1. alpha-GeS: PBE0@PBE theoretical E_gap 2.3 eV; vs measured: band gap 1.59 eV (single crystal, room-temperature absorption)
2. Zn₂SSe (#115): HSEsol theoretical E_gap 2.5 eV